DFT results

orthorhombic GeS in Pnma, +3.6% shear strain between [010] and [001] by LDA → calculated minimum direct energy gap 0.984 eV [experiment: unstrained GeS (Pnma): smallest direct gap 1.6 eV (single crystal, room-temperature absorption)]
tetragonal AgCrZr₂ in P4/mmm, No. 123 by PBEsol → D(E) averaged from about 0.2 eV below to about 0.2 eV above E_F 1.026 states/eV per atom, ⟨v_F⟩ 3.068 10⁵ m/s
YAlCl6 in C2, -1% biaxial strain in the (001) plane by HSE06+D3 → calculated minimum direct energy gap 6.064 eV, hole conductivity effective mass (directional harmonic mean) 1.830 mₑ, energy difference ΔE with respect to the unstrained lattice 1.312 meV per atom, average in-plane stress (σ_xx + σ_yy)/2 (tensile > 0) -0.647 GPa
rhombohedral SnLa₂SrO₆ in R-3, No. 148 by PBEsol → frequency of the lowest Γ-point optical mode (negative values denote imaginary frequencies) 114.8 1/cm, ε_∞ (isotropic average) 4.334, long-wavelength refractive index n_∞ averaged over polarisation directions 2.082, birefringence Δn (n_e − n_o) -0.079
trigonal TlAg₂LiSe₂ in P-3m1, No. 164 by PBEsol → ρ_calc 7.412 g/cm³, nearest-neighbor distance averaged over all atoms 2.773 angstrom, length of lattice vector a 4.462 angstrom, lattice parameter c 7.602 angstrom, ⟨d_NN⟩ (Li site, 12-fold coordination) 2.978 angstrom
monoclinic Pb₂Sr in P2₁/m, No. 11 by PET-OMAD-S (machine-learned potential) → mean atomic volume 33.8 A^3/atom
rhombohedral CdIn₂MgCl₆ in R3, No. 146 by PBEsol → formation energy from the elements -1.20 eV per atom
orthorhombic WTaAs₂ in Imm2, No. 44 by HSE06 → D(E) averaged from about 0.2 eV below to about 0.2 eV above E_F 0.341 states/eV per atom
tetragonal B₅H₉ in I4mm, No. 107 by optB88-vdW → calculated band-gap energy 5.10 eV
tetragonal In₂HgPt₃ in P4/mmm, No. 123, (001)-plane biaxial strain: +3% by PET-OMAD-S (machine-learned potential) → mean atomic volume 17.3 A^3/atom
tetragonal WZr₂Si₂ in P4/mbm, No. 127, (001)-plane biaxial strain: +0.8% by r2SCAN → D(E) averaged from about 0.2 eV below to about 0.2 eV above E_F 0.304 states/eV per atom, energy difference ΔE with respect to the unstrained lattice 2.398 meV per atom, average in-plane stress (σ_xx + σ_yy)/2 (tensile > 0) 2.811 GPa
ZrRuSi in Pnma, +2.4% uniaxial strain along [001], other dimensions held by r2SCAN → nearest-neighbor distance averaged over all atoms 2.577 angstrom, shortest Ru–X distance (X in the first shell) 2.443 angstrom, distance from ruthenium to the furthest atom in its first coordination sphere 2.559 angstrom
tetragonal CuRhFe in P4/nmm, No. 129, keeping the FeRhPd lattice by r2SCAN → D(E) averaged from about 0.2 eV below to about 0.2 eV above E_F 1.016 states/eV per atom, spin polarization near the Fermi level -20.06 %, maximum atom-resolved spin moment 3.102 μ_B
VAu7 in I4/mmm by r2SCAN → D(E) averaged from about 0.2 eV below to about 0.2 eV above E_F 0.431 states/eV per atom, spin polarization near the Fermi level 38.23 %, maximum atom-resolved spin moment 2.396 μ_B
tetragonal GaCuPd₂ in P4/mmm, No. 123, biaxially strained by +1.6% in the (001) plane, cell otherwise fixed by r2SCAN (remark: without LO-TO splitting) → ω_max(Γ) 207 1/cm
B2 ZnCu, (111)-plane biaxial strain: -0.75% by PET-OMAD-S (machine-learned potential) → energy difference ΔE with respect to the unstrained lattice 1.211 meV per atom, average in-plane stress (σ_xx + σ_yy)/2 (tensile > 0) -2.132 GPa
Ca4Mg4Si3Ge in I4mm, +1.5% biaxial strain in the (001) plane, other dimensions held by r²SCAN0 → calculated band-gap energy 1.25 eV
orthorhombic ZnHgSe₂ in Ima2, No. 46 by SCAN0 → calculated band-gap energy 1.63 eV
trigonal TaSi₂C₃ in P3m1, No. 156 by PET-MAD-S 1.6 (machine-learned potential) (remark: doubtful: it includes the strain energy of another functional's geometry) → formation energy from the elements 0.49 eV per atom
tetragonal HfPd₂Ge₂ in I4/mmm, No. 139 by MS2 → D(E) averaged from about 0.2 eV below to about 0.2 eV above E_F 0.502 states/eV per atom
YZnIn in P-6m2 by HSE06 (remark: doubtful: it includes the strain energy of another functional's geometry) → formation energy from the elements -0.53 eV per atom
rhombohedral PtSnNbSe₆ in R3, No. 146, keeping the NbSnPtS₆ lattice by BEEF-vdW → D(E) averaged from about 0.2 eV below to about 0.2 eV above E_F 0.480 states/eV per atom
cubic RuAlO₃ in Pm-3m, No. 221 by BEEF-vdW (remark: doubtful) → optical reflectance for 589 nm light 53.75 %, RI at 589 nm 1.077, imaginary refractive index (589 nm) 2.236
tetragonal CuAu₄ in I4/mmm, No. 139 by PBEsol → formation energy from the elements -0.03 eV per atom
In4Sn4BiSb3 in Cm by HSE06 (remark: doubtful: it includes the strain energy of another functional's geometry) → energy per atom referenced to the P3m1 atomic arrangement -0.029 meV per atom
CdI2-type SnSe₂, (10-10)-plane biaxial strain: -0.75% by N12-SX → electron band mass 0.36 mₑ [experiment: unstrained SnSe2 (trigonal, P-3m1): electron mass 2.9 m_e (density-of-states)]
tetragonal Ge₂SSe in P4/mmm, No. 123 by LDA → frequency of the lowest Γ-point optical mode (negative values denote imaginary frequencies) -119.7 1/cm
orthorhombic AgLiTl₂Br₂Cl₂ in Pmm2, No. 25 by PBEsol → electron band mass 0.55 mₑ
TaAl6 in C2/m by r2SCAN → elastic Debye temperature θ_D 407.5 K
C3H9ClSn in P21/m by HSE06+D3 → mean atomic volume 12.1 A^3/atom
monoclinic GaAlO₃ in C2/c, No. 15, biaxially strained by +1.6% in the (001) plane, cell otherwise fixed by HSE06 → calculated band-gap energy 4.63 eV [experiment: GaAlO3 (alloy, R-3c): band gap 6.45 eV (film, XPS energy-loss onset)]
ScCuO3 in R-3c, on the lattice of GdCuO3 by M06-SX → calculated band-gap energy 0.00 eV